Calculated properties

r²SCAN predicts that As2 O2 W1 Zr1 (Cm, #8) (remark: doubtful: it includes the strain energy of another functional's geometry) has a heat of formation of -1.30 eV/atom.

PBE+D3(BJ) gives Li2 P3 (C2/m, #12) (pressure: 6 GPa) an a-axis lattice constant of 5.642 Å, a b lattice parameter of 14.82 Å, a c lattice constant of 4.187 Å, a calculated density of 2.212 g/cm3, an avg. NN distance rNN of 2.201 Å and a shortest Li–neighbor distance in the first coordination shell of 2.236 Å.

MACE-MPA-0 (machine-learned potential) gives PtCu (Amm2) a V/N of 14.7 Å^3/atom.

r²SCAN gives W a V/N of 15.7 Å^3/atom. Experimentally, it has a volume of 15.85 Å³/atom (298 K, diffraction).

r²SCAN gives Al1 Co1 N2 Ti4 (P-6m2, #187) (+1.5% [0001] uniaxial strain) a computed VBM–CBM gap of 0.00 eV.

PET-OMat-S (machine-learned potential) predicts that Bi1 F6 In1 Tl2 (Fm-3m, #225) has a V/N of 22.7 Å^3/atom.

EAM (force field) gives Ti2Ag (I4/mmm) (+3% uniaxial strain along [110]) a V/N of 18.0 Å^3/atom.

PET-MAD-S 1.6+D3(BJ) (machine-learned potential) predicts that Ba2 O9 Sn3 Sr1 (P4/mmm, #123) ((001)-plane biaxial strain: -1.5%) has a V/N of 13.4 Å^3/atom.

CHGNet 0.3.0+D3(BJ) (machine-learned potential) predicts that Ce2 O6 Zr1 (P-3m1, #164) ((0001)-plane biaxial strain: -0.8%) has an energy relative to the unstrained structure of 1.215 meV per atom and a mean biaxial stress (tension positive) of -1.986 GPa.

r²SCAN predicts that a 2D sheet of ordered Bi₂Se₁.₅Te₁.₅ (remark: doubtful) has a mh* (harmonic average over directions) of 0.582 mₑ.

PBEsol predicts that CrFeHgZn (P4mm) (at 4 GPa) (remark: not the ground state) has a volume strain εV of -3.076 %.

optB86b-vdW predicts that C1 Hf1 Mo1 N1 (P3m1, #156) has a DOS within ~0.2 eV of EF of 0.682 states/eV per atom and an average electron speed at the Fermi level of 3.206 10⁵ m/s.